Compound; Space group; System; Method; Remark; Result; expt.
B1 lead monoselenide; -; (001)-oriented surface, 15.3-Å-thick slab; r2SCAN meta-GGA; -; conduction band minimum below the vacuum level 3.62 eV; PbSe (Fm-3m): electron affinity = 4.2 eV
Sn₃Si₂GeC₆; Cm, monoclinic; -; SCAN; doubtful: it includes the strain energy of another functional's geometry; alloy formation enthalpy from the R3m parent compounds SnSiC₂ and SnGeC₂ -4.013 meV atom⁻¹; -
RuNiAl3; I4mm; -; DFT (PBEsol); -; "unit-cell parameter a 3.056 Å; lattice constant c 13.95 Å"; -
lanthanum(III) hydride; Fm-3m, cubic; (110)-oriented surface, 11.8-Å-thick slab; DFT (PBE); -; IP 2.70 eV; -
ordered In₀.₈Al₀.₂As₀.₄Sb₀.₆; R3m, rhombohedral; -; PET-OMat-S+D3(BJ) (machine-learned potential); -; "Hill shear modulus 20.96 GPa; Young's modulus (Voigt–Reuss–Hill average) 54.86 GPa; C11 80.80 GPa; C12 33.75 GPa; C13 28.31 GPa; C33 88.31 GPa"; -
AlIn₂PAs₂; Cm, monoclinic; (010)-oriented surface, 8.4-Å-thick slab; PBEsol+D3(BJ); -; conduction band minimum below the vacuum level 3.85 eV; -
Co₃Ti₃Ge₂Si; P-6, hexagonal; -; RPBE; -; average DOS within approximately ±0.4 eV of the Fermi level 0.745 states/eV per atom; -
Li2TiO3; C2/c; (010) surface, 4.3 Å film; MACE-MPA-0 (machine-learned potential); -; γ_surf 2.02 J m⁻²; -
InGa2P3; Cmc21; (110) surface, 3.9 Å film; DFT (PBEsol); -; conduction band minimum below the vacuum level 3.59 eV; -
AuInSb₂; P3m1, trigonal; (11-20)-oriented surface, 6.4-Å-thick slab; DFT (PBE); -; computed band gap 0.17 eV; -
ordered In₀.₅Ga₀.₅Se; P6₃mc, hexagonal; -; DFT-LDA; -; computed band gap 0.28 eV; -
NiAl; R-3m; (11-20) surface, 9.5 Å film; DFT (PBEsol); -; average DOS within approximately ±0.2 eV of the Fermi level 0.588 states/eV per atom; -
wurtzite gallium monoarsenide; P6₃mc, hexagonal; neutral As-site vacancy, supercell of 36 atoms, under gallium-rich conditions; PBE+D3(BJ); doubtful: it includes the strain energy of another functional's geometry; formation enthalpy 2.29 eV; -
Ta; Im-3m; -; DFT (PBEsol); -; mean atomic volume 17.7 Å^3/atom; volume = 18.06 Å³/atom (diffraction)
ordered In₀.₅Ga₀.₅Sb; Cm, monoclinic; biaxially strained by +2% in the (11-20) plane ({110} in cubic notation); DFT (PBEsol); -; average DOS within approximately ±0.4 eV of the Fermi level 0.062 states/eV per atom; -
ordered Sn₀.₅Si₀.₅O₂; C2, monoclinic; (100)-oriented surface, 10.0-Å-thick slab; DFT (PBE); -; "mean NN distance 1.740 Å; geometric slab thickness excluding atomic radii 9.193 Å; min. internuclear distance 1.590 Å"; -